Simulation summary

MS-PBEl predicts that NbIrCo (P63/mmc, no. 194) has a volume per atom of 13.7 Å³/atom. AM05 gives KCuO (Cmcm, no. 63) a volume per atom of 21.7 Å³/atom. When KCuO (I-4m2) is measured, the volume is 19.82 Å³/atom (diffraction). HSE06 predicts that CsRbBr2F2 (I4mm, no. 107) (pressure: 4 GPa) has a volume per atom of 25.6 Å³/atom. rMS-RPBEl predicts that rock-salt HgO (Fm-3m) has a volume per atom of 14.9 Å³/atom. In the lab, HgO (Imm2) shows a volume of 16.13 Å³/atom (diffraction). PBEsol gives TiRhAs (F-43m, no. 216) a volume per atom of 16.5 Å³/atom. Experimentally, TiRhAs (Pnma) has a volume of 14.88 Å³/atom (diffraction). LDA predicts that In2GeCl2Br2 (Immm, no. 71) has a volume per atom of 26.8 Å³/atom. AM05 predicts that AlGaN2 (P3m1) (4 + 4 superlattice) has a volume per atom of 10.9 Å³/atom. r2SCAN+D3(BJ) predicts that CuBC4N4 (P-43m, no. 215) ((111) in-plane biaxial strain of +2.4%) has a volume per atom of 15.6 Å³/atom. PET-OMAD-S (machine-learned potential) gives ordered Ta0.5Nb0.5Mo (P4/mmm, no. 123) a volume per atom of 16.3 Å³/atom. vdW-DF3-opt2 gives TaV (P4/mmm, no. 123) (3/3 SL) a volume per atom of 15.6 Å³/atom. r²SCAN predicts that Sc2AuIn (P4/mmm, no. 123) (pressure: 1 GPa) has a volume per atom of 20.7 Å³/atom. vdW-DF-C09 predicts that Ti3Rh (Pm-3n, no. 223) has a volume per atom of 15.3 Å³/atom. PBEsol predicts that Bi4TeSO12 (C222) has a volume per atom of 13.9 Å³/atom. PET-OMat-S (machine-learned potential) gives Mn3CdTe4 (P-43m, no. 215) (remark: not the ground state) a volume per atom of 33.2 Å³/atom. HSE06 predicts that FrTlBr2 (R-3m, no. 166) has a volume per atom of 45.0 Å³/atom. r²SCAN gives RbIrTe2 (P63/mmc, no. 194) a volume per atom of 29.5 Å³/atom. r2SCAN-L predicts that SiO2 (Ibam, no. 72) has a volume per atom of 12.7 Å³/atom. Measurements on SiO2 (P3121) find a volume of 12.58 Å³/atom (diffraction). PBEsol+D3(BJ) gives Mg2CdHgTe4 (Pm, no. 6) a volume per atom of 31.4 Å³/atom. PBEsol predicts that GaAl3N2As2 (Cm, no. 8) has a volume per atom of 15.6 Å³/atom. r²SCAN predicts that rock-salt ZrC (under uniaxial strain of -2% in the [111] direction) has a volume per atom of 12.9 Å³/atom. Experimentally, unstrained ZrC (Fm-3m) has a volume of 12.98 Å³/atom (298 K, diffraction). PBEsol+D3(BJ) gives ZnTe a volume per atom of 26.8 Å³/atom. In experiments on it, the volume is 28.22 Å³/atom (diffraction). PBEsol gives Ga7P3Bi2Sb2 (R3m, no. 160) a volume per atom of 25.6 Å³/atom. LDA predicts that BaTaO3 (Pm-3m) has a volume per atom of 13.2 Å³/atom. r2SCAN+rVV10 predicts that Cu4Si (I4/m) has a volume per atom of 11.4 Å³/atom. PET-MAD-S 1.6 (machine-learned potential) predicts that HgRh2O4 (Fd-3m, no. 227) has a volume per atom of 12.5 Å³/atom. r2SCAN+SOC gives GaAl5N5As (Cm) a volume per atom of 12.1 Å³/atom. r²SCAN predicts that ordered ZnTe0.5Se0.5 (Cm, no. 8) ((001) in-plane biaxial strain of +2.4%) has a volume per atom of 30.6 Å³/atom. r²SCAN gives ordered MgS0.5Se0.5 (R-3m, no. 166) a volume per atom of 18.9 Å³/atom. SCAN gives α-PbO2 (Pbcn) (+0.5% uniaxial strain along [100]) a volume per atom of 13.8 Å³/atom. When unstrained PbO2 (Pbcn) is measured, the volume is 13.49 Å³/atom (diffraction). HISS gives ordered BaSn0.5Ge0.5 (C2, no. 5) a volume per atom of 36.3 Å³/atom. PBEsol gives Ca2CdO3 (P-3m1) a volume per atom of 13.4 Å³/atom. r2SCAN+SOC predicts that Cs2HgBr3Cl (Cm) has a volume per atom of 38.9 Å³/atom.